La5Bi3Br (P63/mcm): calculated and measured properties

### Volume
| source | value | notes |
|---|---|---|
| r2SCAN+rVV10 | 31.33 Å³/atom | calculated |
| PBE | 31.96 Å³/atom | calculated |
| r2SCAN | 31.89 Å³/atom | calculated |
| lab | 31.03 Å³/atom | diffraction |